Compound; Space group; System; Method; Remark; Result; observed
NaIn3P2Te2; P-4m2; -; HSE; -; lowest optical phonon at the zone centre (negative if imaginary) 27.80 cm⁻¹; -
K2Se; Fdd2; -; r²SCAN; without LO-TO splitting; highest zone-center phonon frequency 156 cm-1; -
MnRu4Ga3; R-3m; -; r2SCAN+rVV10; not the ground state; net magnetic moment 0.28 μB/atom; -
Ni2SiO4 spinel; -; (110) biaxial strain, ε∥ = +1.6%, ε⊥ = 0; PBEsol+DMFT; -; "largest lasting moment of a d shell in the paramagnet 1.886 μB; largest instantaneous moment of a d shell 1.916 μB"; -
wurtzite SiC; -; +1.5% shear deformation between [1-100] and [11-20]; r2SCAN+D4; -; "lowest optical phonon at the zone centre (negative if imaginary) 269.5 cm⁻¹; mean electronic relative permittivity 6.572; long-wavelength refractive index (mean over directions) 2.563"; "unstrained SiC (2H, P63mc): refractive index = 2.6686 (at 500 nm); unstrained SiC (P63mc): electronic permittivity = 6.84 (along c, long-wavelength limit of Cauchy fit to measured indices)"
Hf2GaC; R-3m; -; GGA-PBEsol; -; volume 15.8 Å³/atom; -
MoAlOCl4; C2/m; -; rVV10; -; "density of states within about 0.2 eV of the Fermi level 0.408 states/eV per atom; spin polarisation near the Fermi level -17.96 %"; -
MgSc2SiN4; I-42m; with the lattice vectors of MgGa2SiN4; GGA-PBEsol; -; calculated band gap 2.20 eV; -
KGeAs; P3m1; -; GGA-PBEsol; -; formation energy -0.30 eV/atom; -
LaPdCuZn; R3m; -; optB88-vdW; -; "density of states within about 0.2 eV of the Fermi level 0.578 states/eV per atom; mean Fermi velocity 5.187 10⁵ m/s"; -
Y2CuAu; Fm-3m; -; PET-OMat-S (machine-learned potential); -; formation energy -0.56 eV/atom; -
stannite CuZn2GaSe4; I-42m; -; GGA-PBEsol; -; calculated band gap 0.56 eV; -
WCoGe; P63mc; -; optB86b-vdW; -; formation energy 0.05 eV/atom; -
H4NF-III; -; +1.5% shear deformation between [110] and [001]; GGA-PBEsol; -; "energy relative to the unstrained cell 0.082 meV/atom; shear stress 0.312 GPa"; -
LiSrAs; P4/nmm; on the lattice of LiSrP; HISS+SOC; -; calculated band gap 1.45 eV; -
Nb6WPt; I4/mmm; -; r²SCAN; -; volume 17.3 Å³/atom; -
Ta2HfSnSe8; C2/m; -; r2SCAN+D3(BJ); doubtful: the cell and its end members may not have kept one structure; energy of mixing from TaSnSe4 and TaHfSe4 in the P2/m structure 13.84 meV/atom; -
Na2MgSnSe4; I-4; -; GGA-PBEsol; -; elastic constant C44 11.12 GPa; -
CsRbLiGaH6; P3m1; -; GGA-PBEsol; -; elastic Debye temperature 276.4 K; -
LaAg2Al3; P6/mmm; -; DFT-LDA; -; volume 18.8 Å³/atom; -
Ca2AuIn; P4/mmm; -; PET-MAD-S 1.6 (machine-learned potential); without LO-TO splitting; highest zone-center phonon frequency 189 cm-1; -
TiAs2S6; R3; -; rVV10; -; bulk modulus 20 GPa; -
WGe2; I4/mmm; +0.5% uniaxial strain along [110]; optB88-vdW; -; "density of states within about 0.2 eV of the Fermi level 0.322 states/eV per atom; mean Fermi velocity 4.412 10⁵ m/s; energy relative to the unstrained cell 0.424 meV/atom; uniaxial stress, positive in tension 1.606 GPa"; -
AuCd-type NbPt; -; -; GGA-PBEsol; -; volume 15.9 Å³/atom; -
Y6InBiO2; Fm-3m; -0.5% uniaxial deformation along [110]; GGA-PBEsol; -; volume 21.2 Å³/atom; -
CdHgTe2; R3m; -; HISS; -; calculated band gap 0.87 eV; -
Ta2InC; P63/mmc; -; GGA-PBEsol; -; lowest optical phonon at the zone centre (negative if imaginary) 53.77 cm⁻¹; -
CdHg3Te3Se; Cm; -; HISS; -; volume 33.0 Å³/atom; -
Ag2Br3Cl; Pm; -; rev-vdW-DF2; -; formation energy -0.46 eV/atom; -
γ-InSe; -; +1.12% shear deformation between [1-100] and [11-20]; vdW-DF2; -; "energy relative to the unstrained cell 0.235 meV/atom; shear stress 0.196 GPa"; -
Zr4N2SbS; P-6m2; -; r²SCAN; -; "resistivity from phonons at 300 K (in the basal plane) 26.08 μΩ cm; electron-phonon coupling constant λ 0.408; electrons' mean free path at 300 K 6.950 nm"; -
RbGeH2; C2; -; DFT-LDA; -; volume 22.0 Å³/atom; -